Computed values

Within SevenNet-l3i5 (machine-learned potential), HfAuZn2 (F-43m) (remark: without LO-TO splitting) is found to have a highest optical phonon frequency at Γ of 135 1/cm.
tetragonal AgAlSiTe4 (I-4) was studied in r²SCAN, where its electron effective mass m* equals 0.49 m₀.
Within HSE06, rhombohedral lithium hafnium tungsten oxide Li2HfWO6 (R-3) is found to have a lowest zone-centre optic mode frequency (negative when imaginary) of 110.9 1/cm.
orthorhombic Ta-Cu-Al compound TaCuAl (Imma) was studied in PBEsol (remark: without LO-TO splitting), where its highest optical phonon frequency at Γ equals 515 1/cm.
orthorhombic Sc4P3S (Cmmm) was studied in r²SCAN+SOC, where its mean atomic volume equals 18.5 Å³ per atom.
trigonal BaMgPH (P3m1) was studied in PBEsol, where its c13 equals 26.96 GPa, its c33 equals 36.73 GPa, its c44 equals 39.29 GPa, its Poisson's ratio (Voigt–Reuss–Hill average) equals 0.222, its longitudinal sound velocity vl (polycrystalline) equals 4.565 km s⁻¹ and its speed of sound (shear waves, polycrystal) equals 2.730 km s⁻¹.
tetragonal zinc cyanamide (I-42d) (under 4 GPa pressure) was studied in r²SCAN+D4, where its calculated E_gap equals 4.06 eV. Experiment gives ZnCN2 (I-42d) at ambient pressure a band gap of 4.32 eV (indirect gap).
tetragonal cesium gallium sulfide CsGaS2 (I4/mcm) was studied in r²SCAN, where its low-frequency dielectric constant equals 7.4.
monoclinic magnesium zirconium titanium oxide Mg2ZrTiO6 (C2/m) was studied in LDA, where its mean clamped-ion dielectric constant equals 5.343 and its directionally averaged long-wavelength refractive index equals 2.312.
Within WC, ThCr2Si2-type SrCo2Si2 is found to have a near-Fermi-level density of states (DOS, window half-width ≈ 0.2 eV) of 0.455 states/eV per atom.
Within ωB97X, K2NiF4-type dicalcium silicate (biaxial ε∥ = +1%, (100) plane) is found to have a calculated Eg^dir of 12.19 eV.
Heusler FeCo2Ge (Fm-3m) (-1.2% uniaxial strain along [110]) was studied in PBEsol+DMFT, where its maximum long-time d-shell magnetic moment in the paramagnetic phase equals 2.558 μ_B and its largest instantaneous d-shell moment m_inst equals 2.750 μ_B.
ZnP2 (P-3m1) was studied in r²SCAN+rVV10 (remark: without LO-TO splitting), where its highest optical phonon frequency at Γ equals 380 1/cm.
trigonal MgCd3S3Se (P3m1) (under 1 GPa pressure) was studied in PBEsol, where its lowest zone-centre optic mode frequency (negative when imaginary) equals 30.16 1/cm.
α-PbO2-type tin dioxide (Pbcn) (applied [010]–[100] shear of +3.6%) was studied in PBEsol, where its ΔE vs. the undeformed cell equals 5.527 meV atom⁻¹ and its τ_shear equals 4.116 GPa.
Within PBEsol+SOC, Fe2As2O7 (C2/m) is found to have a calculated E_gap of 0.00 eV.
tetragonal YRu2GeSi (I4mm) (biaxial ε∥ = +1%, (001) plane) was studied in rMS-RPBEl (remark: doubtful: the average over energy may be far from the value at the Fermi level itself, and can even change the other way), where its near-Fermi-level density of states (DOS, window half-width ≈ 0.2 eV) equals 0.478 states/eV per atom.
orthorhombic Sc-Zr compound Sc3Zr (Cmmm) was studied in HSE06 (remark: doubtful: it includes the strain energy of another functional's geometry), where its formation enthalpy equals 0.08 eV atom⁻¹.
Within evGW@r²SCAN, orthorhombic ordered Sc0.625Ga0.375N (Pmmm) is found to have a calculated Eg^dir of 1.881 eV.
Within HSE06, cubic boron arsenide (uniaxial strain ∥ [110]: -0.8%) is found to have a calculated E_gap of 1.77 eV. In experiments on unstrained BAs (zincblende, F-43m), the band gap is 1.82 eV.
Within HSE12s+SOC, monoclinic Cu-In-Sn compound Cu10InSn (C2/m) is found to have a near-Fermi-level density of states (DOS, window half-width ≈ 0.4 eV) of 0.210 states/eV per atom.
monoclinic HgZn3S2Se2 (Pm) was studied in Stillinger-Weber (force field), where its lowest zone-centre optic mode frequency (negative when imaginary) equals 64.50 1/cm.
Within WC, MnCoNiZn (F-43m) is found to have a formation enthalpy of -0.08 eV atom⁻¹.
monoclinic magnesium cadmium zinc sulfide MgCdZnS3 (Cm) was studied in r²SCAN+D3(BJ)-ATM, where its formation enthalpy equals -1.19 eV atom⁻¹.